Computed values

tetragonal Cs5Pt4Tl intermetallic (P-42m, tetragonal) / r²SCAN / E_form: 0.2 eV atom⁻¹
cubic Li2BaSn intermetallic (Fm-3m, cubic) / r²SCAN / E_form: -0.5 eV atom⁻¹
tetragonal sodium lead niobium oxide NaPb2NbO5 (P4mm, tetragonal) / vdW-DF-cx / E_form: -1.9 eV atom⁻¹
tetragonal strontium perrhenate (SrRe2O8) (I4/m, tetragonal) / r2SCAN+rVV10 / E_form: -2.2 eV atom⁻¹
Pd6PtCd2Tl (Cmmm), no spin / r²SCAN / E_form: -0.3 eV atom⁻¹
tetragonal Y2Pt2AgPb2 intermetallic (P-4m2, tetragonal) / r²SCAN / E_form: -0.8 eV atom⁻¹
hexagonal Be3B2N4 (P63/mmc, hexagonal) / r²SCAN / E_form: -1.1 eV atom⁻¹
Tm2Pd4SnSb (R-3m) / GGA-PBE / E_form: -0.9 eV atom⁻¹
rhombohedral sodium lanthanum oxide (NaLaO2) (R-3m, rhombohedral) / r²SCAN / E_form: -2.7 eV atom⁻¹
monoclinic rubidium barium chromium iodide Rb2BaCrI6 (P21/c, monoclinic) / r2SCAN+rVV10 / E_form: -1.4 eV atom⁻¹
trigonal cesium rubidium arsenide CsRb2As (P-3m1, trigonal) / r2SCAN+rVV10 / E_form: -0.4 eV atom⁻¹
AgBiO2 (P21/m) / r²SCAN / E_form: -0.8 eV atom⁻¹
zircon-type LuPO4 (I41/amd) / PBE0 / E_form: -3.1 eV atom⁻¹; vs expt.: formation enthalpy = -1956 kJ/mol, or -3.378 eV/atom (powder, 298.15 K, oxide-melt solution calorimetry)
monoclinic lithium manganese dioxide (LiMnO2) (Cm, monoclinic) / r²SCAN / E_form: -2.2 eV atom⁻¹; vs expt.: LiMnO2 (Pmmn): formation enthalpy = -2.175 eV/atom (powder, 300 K)
Li2MoO4 (P-1) / GGA-PBEsol / E_form: -2.2 eV atom⁻¹; vs expt.: Li2MoO4 (R-3): formation enthalpy = -1520 kJ/mol (298.15 K, National Bureau of Standards evaluation of thermochemical measurements)
tetragonal niobium(III) nitride (NbN) (I4/m, tetragonal) / r²SCAN / E_form: -1.0 eV atom⁻¹; vs expt.: NbN (phase not stated): formation enthalpy = -1.222 eV/atom (298 K)
monoclinic Cu2SiH2S4 (C2, monoclinic) / HSEsol / E_form: -0.5 eV atom⁻¹
tetragonal potassium iron oxide K3FeO2 (P42/mnm, tetragonal) / r²SCAN / E_form: -1.2 eV atom⁻¹
orthorhombic Tl2GeBr4Cl2 (Imm2, orthorhombic) / r2SCAN+rVV10 / E_form: -0.9 eV atom⁻¹
Th2N2Se (P-3m1) / GGA-PBE / E_form: -1.9 eV atom⁻¹
tetragonal samarium oxide bromide (SmOBr) (P4/nmm, tetragonal) / optB86b-vdW / E_form: -3.0 eV atom⁻¹; vs expt.: formation enthalpy = -941.3 kJ/mol (with estimated heat capacities, at 298 K, by Knudsen effusion)
monoclinic silver tantalum chloride AgTaCl7 (P21/m, monoclinic) / r2SCAN+rVV10 / E_form: -1.3 eV atom⁻¹
orthorhombic rhodium silicide Rh2Si (Pnma, orthorhombic) / GGA-PBE / E_form: -0.7 eV atom⁻¹
L12 Rh3Ta (Pm-3m, cubic) / GGA-PBE / E_form: -0.6 eV atom⁻¹
cubic thallium iron fluoride TlFeF6 (Fm-3m, cubic) / r²SCAN / E_form: -2.3 eV atom⁻¹
rhombohedral rubidium nickel oxide RbNi4O6 (R-3m, rhombohedral) / r2SCAN+rVV10 / E_form: -1.2 eV atom⁻¹
BaMg2Bi2 (P-3m1) / HSEsol / E_form: -0.8 eV atom⁻¹
monoclinic calcium disulfate (CaS2O7) (P21, monoclinic) / GGA-PBE / E_form: -1.8 eV atom⁻¹
tetragonal lithium chromium hydride LiCrH2 (P4/nmm, tetragonal) / r²SCAN / E_form: -0.1 eV atom⁻¹
RbOH (P21/m) / r²SCAN / E_form: -1.4 eV atom⁻¹; vs expt.: formation enthalpy = -418.2 kJ/mol (298.15 K)
tetragonal diiron arsenide / r²SCAN / E_form: 0.1 eV atom⁻¹
tetragonal NbBe12 intermetallic (I4/mmm, tetragonal) / GGA-PBE / E_form: -0.1 eV atom⁻¹; vs expt.: formation enthalpy = -29.8 kcal/mol (298 K)